A (110) surface slab of SiS2 (approximately 10 Å thick) was studied in DFT-PBEsol, where its E_vac − E_CBM equals 4.33 eV.

Within MEAM (force field), the (110) surface of B2 NiAl (Pm-3m) (12.2 Å film) is found to have a specific surface energy of 1.65 J/m2.

Within PW91, Au (Fm-3m) (remark: doubtful) is found to have an electronic DOS in a window of about ±0.4 eV centered on the Fermi energy of 0.259 states/eV per atom.

Si_Ga (next to 3 As and 1 P) in trigonal GaAlPAs (No. 156) (1-in-8 replacement) was studied in DFT (LDA) (remark: doubtful), where its net spin magnetization integrated over the cell equals 0.000 μB and its maximum site-projected spin moment equals 0.000 μB.

Within r²SCAN+rVV10, a two-dimensional structure of 3R-MoS2 (No. 160) (5-layer) is found to have a cleavage energy of 0.38 J/m2.

Within AM05, Sb_P^{0} in rhombohedral InAlPSb (No. 160) (vs. pure elements, 28 atoms/cell) (remark: doubtful: it includes the strain energy of another functional's geometry) is found to have an E_form of 0.43 eV.

Within PBEsol+D3(BJ), a sheet of Cd2ZnCl6 (C2/m) (1 layer) is found to have an E_vac − E_CBM of 3.96 eV.

P_N in WC-type NbN (1-in-18 replacement) was studied in DFT-PBEsol, where its electronic DOS in a window of about ±0.4 eV centered on the Fermi energy equals 0.143 states/eV per atom.

Within DFT (LDA), the (010) surface of orthorhombic Ga2AlPAs2 (No. 44) (12.0 Å thick layer) (remark: doubtful: it includes the strain energy of another functional's geometry) is found to have a specific surface energy of 0.81 J/m2.

The (11-20) surface of SnSiGe2 (R3m) (8.4 Å film, hydrogen-capped) was studied in LAK, where its theoretical direct band gap equals 1.646 eV.

Within DFT-PBE, trigonal ordered Na0.5Li0.5Se (No. 156) is found to have a D_calc of 3.405 g cm⁻³, a mean distance to the closest neighbouring atom of 2.678 Å, a length of lattice vector a of 4.472 Å, a cell length c of 10.58 Å and an average nearest-neighbor distance for selenium atoms of 2.473 Å.

Within DFT-PBEsol, P substituting for Se (5-fold site) in ThMnSe3 (Cmcm) (5.56% P) (remark: not the ground state) is found to have an electronic DOS in a window of about ±0.4 eV centered on the Fermi energy of 0.356 states/eV per atom, an electron spin polarization in an energy window around E_F of 28.54 %, a net spin magnetization integrated over the cell of 26.48 μB and a maximum site-projected spin moment of 3.885 μB.

orthorhombic Ge2N2O (No. 36) was studied in PBE0@PBE, where its theoretical energy band gap equals 4.71 eV.

The (100) surface of tetragonal Cu2As (No. 129) (5.6 Å thick layer) was studied in DFT-PBEsol, where its specific surface energy equals 1.05 J/m2.

Mn2SiGe (P21) was studied in DFT-PBEsol, where its E_form equals -0.35 eV per atom.

Within DFT-PBE, Co_Ru in marcasite-type RuP2 (No. 58) (12.5% Co substitution) is found to have a length of lattice vector a of 5.114 Å, a lattice parameter b of 5.887 Å, a cell length c of 2.892 Å, an avg. dopant–NN distance (6 neighbors) of 2.309 Å and a volumetric strain based on volume per atom of -1.232 %.

The (001) surface of CrB-type VB (10.4 Å thick layer) was studied in DFT-PBE, where its mean distance to the closest neighbouring atom equals 1.979 Å, its height difference between the highest and lowest nuclei in the film equals 8.791 Å and its separation of the closest pair of atoms equals 1.738 Å.

The (111) surface of Mo (Im-3m) (6.3 Å film) was studied in DFT-PBEsol, where its electron work function equals 4.01 eV. As measured, it has a work function of 4.15 eV (single crystal, (111) face, field emission Fowler-Nordheim slope).

A two-dimensional structure of monoclinic MoSeS (No. 12) (1-layer) was studied in DFT (LDA), where its E_vac − E_CBM equals 3.90 eV.

hexagonal Ca4As2Se (No. 187) was studied in DFT-PBEsol (remark: doubtful), where its mean clamped-ion dielectric constant equals 7.219.

Within DFT (r2SCAN), monoclinic NaMgBO3 (No. 15) is found to have a length of lattice vector a of 4.987 Å, a lattice parameter b of 8.794 Å and a cell length c of 5.476 Å. Measurements on NaMgBO3 (C2/c) find a = 5.013, b = 8.801, c = 5.528 Å (295 K, powder X-ray diffraction, on the paper's own axes).

KBiO3 (R-3c) was studied in DFT-PBEsol (remark: doubtful: the gap is so narrow that the bands may be crossed or inverted), where its theoretical energy band gap equals 0.12 eV. When KBiO3 (phase not stated) is measured, the band gap is 2.04 eV.

The (110) surface of orthorhombic ordered Zr0.5Ti0.5Si2 (No. 22) (6.4 Å thick layer) was studied in DFT-PBE, where its mean distance to the closest neighbouring atom equals 2.505 Å, its height difference between the highest and lowest nuclei in the film equals 5.720 Å and its separation of the closest pair of atoms equals 2.433 Å.

Within DFT-PBEsol, the (11-20) surface of Ge5SiC2 (P3m1) (3.6 Å film) is found to have an E_vac − E_CBM of 4.24 eV.